| crystal | space group | system | method | remark | result | experiment |
|---|---|---|---|---|---|---|
| SnGe | F-43m | (110) surface, 10.8 Å film, hydrogen-capped | PBE+D3(BJ) | - | calculated smallest valence-to-conduction band gap at the same k-point 0.518 eV | - |
| NbMoIr2Si2 | Pmc21 | - | DFT (PBEsol) | - | ΔE_f -0.73 eV/atom | - |
| o-silicon monophosphide | - | atomically thin sheet, 1L | HSE06@PBE | - | calculated smallest valence-to-conduction band gap at the same k-point 2.600 eV | bulk SiP (Cmc21): band gap = 1.71 eV |
| MoWO6 | P-1 | - | PET-OMat-S (machine-learned potential) | - | θ_D^el 352.1 K | - |
| TaMoSe₄ | - | neutral Mo-site vacancy (V_Mo) in a sheet, 36-atom supercell | r2SCAN meta-GGA | - | DOS within ~0.4 eV of E_F 0.473 states/eV per atom | - |
| rhombohedral copper gallium ditelluride | R3̄m, #166 | - | DFT (PBE) | - | a 4.036 Å; cell parameter along the c axis 19.69 Å | - |
| monoclinic Pb₃Sn₂S₅ | C2/m, #12 | (010) surface plane, t_film = 5.8 Å | r2SCAN meta-GGA | - | average nearest-neighbour interatomic distance 2.603 Å; vertical distance between the film's topmost and bottommost nuclei 2.921 Å; shortest nearest-neighbor distance 2.540 Å | - |
| rhombohedral Hf₃TiC₄ | R3̄m, #166 | (112̄0) surface plane, t_film = 8.0 Å | DFT-LDA | - | average nearest-neighbour interatomic distance 2.165 Å; vertical distance between the film's topmost and bottommost nuclei 6.373 Å; shortest nearest-neighbor distance 2.034 Å | - |
| monoclinic TiAu₄ | C2/m, #12 | Ag atom occupying an Au lattice site (Ag_Au), 1 out of 24 | DFT (PBE) | doubtful | DOS within ~0.4 eV of E_F 0.489 states/eV per atom | - |
| rhombohedral Mg₂HfSiO₆ | R3, #146 | - | PBE0@PBE | - | calculated largest E_g near the Fermi energy 7.629 eV; calculated occupied-unoccupied gap 7.629 eV | - |
| Sn2GeSiO8 | Imm2 | - | MACE-MPA-0 (machine-learned potential) | - | Hill shear modulus 94.00 GPa; aggregate Young's modulus Y (VRH) 242.3 GPa | - |
| TiHf2NbC4 | C2/m | - | DFT (PBEsol) | - | volume per atom 11.3 Å³/atom | - |
| FeSi-type RuSi | P213 | (001) surface, 7.0 Å film | LAK | - | calculated energy gap 0.00 eV | bulk RuSi (P213): band gap = 0.26 eV (electrical transport) |
| C54 titanium disilicide | - | (100) surface plane, t_film = 7.1 Å | DFT (PBEsol) | - | work function φ 3.99 eV | TiSi2 (Fddd): work function = 4 eV |
| hexagonal ZrMoN₂ | P6̄m2, #187 | (112̄0) surface plane, t_film = 8.9 Å | DFT (PBE) | doubtful: it includes the strain energy of another functional's geometry | surface formation energy 2.00 J/m² | - |
| hexagonal WSiC₂ | P6₃mc, #186 | In atom occupying a Si lattice site (In_Si), 1 out of 8 | DFT (PBE) | - | a 3.151 Å; cell parameter along the c axis 11.28 Å; average distance from the dopant site to its 4 nearest neighbors 2.203 Å; ΔV/V (per-atom volumes) 2.958 % | - |